Task: estimate the DFT-LDA result for a free-standing 2D crystal of Hf₂ZrS₄Se₂ (#12) (1L).
Answer: valence band maximum below the vacuum level 6.17 eV

Task: estimate the DFT-LDA result for the (100) face of NiAgCu₂ (#119) (7.4 Å thick) (remark: doubtful: it includes the strain energy of another functional's geometry).
Answer: surface energy per unit area 1.89 J m⁻²

Task: estimate the DFT (PBE) result for the (100) surface of CuGaS2 (Pmn21) (3.8 Å film).
Answer: avg. NN distance r_NN 2.217 Å, slab thickness d between the centres of the outermost atoms 2.415 Å and shortest interatomic distance 2.191 Å

Q: What does r2SCAN meta-GGA give for the (010) face of WGeSi (#65) (16.2 Å thick) (remark: doubtful: it includes the strain energy of another functional's geometry)?
A: The surface energy per unit area is 1.92 J m⁻².

Task: estimate the PBE+D3(BJ) result for the (110) surface of In4AlN5 (C2/m) (9.1 Å film) (remark: doubtful: it includes the strain energy of another functional's geometry).
Answer: surface energy per unit area 2.10 J m⁻²

Q: What does DFT (PBE) give for BaSrAg₄As₄ (#141)?
A: The heat of formation is -0.48 eV atom⁻¹.

Task: estimate the DFT (PBE) result for Bi substituting for Ta in a sheet of TaMoSe4 (16.7% Bi).
Answer: density of states within about 0.4 eV of the Fermi energy 0.422 states/eV per atom

Task: estimate the r²SCAN+D3(BJ) result for Ga₂TeSe (#186).
Answer: lattice constant a 3.918 Å, unit-cell edge length c 16.52 Å, mass density 5.232 g/cm3, avg. NN distance r_NN 2.495 Å and average spacing between neighboring layers 8.260 Å

Task: estimate the optB86b-vdW result for Pt3Pd2Ni3Si4 (Pm).
Answer: density of states within about 0.4 eV of the Fermi energy 0.212 states/eV per atom

Task: estimate the DFT (PBEsol) result for the (100) face of D022-TiGa₃ (5.7 Å thick).
Answer: E_vac − E_F 4.41 eV

Task: estimate the r2SCAN meta-GGA result for the (001) face of ullmannite NiSbS (11.7 Å thick).
Answer: density of states within about 0.2 eV of the Fermi energy 0.424 states/eV per atom

In experiments on In0.5Ga0.5N (alloy, wurtzite, P63mc), the band gap is 1.75 eV (film, 295 K, optical absorption).
Q: What does DFT-LDA give for InGaN₂ (#160)?
A: The calculated largest spacing between adjacent energy levels near the Fermi level is 0.277 eV and the calculated HOMO-LUMO energy gap ΔE_HL is 0.277 eV.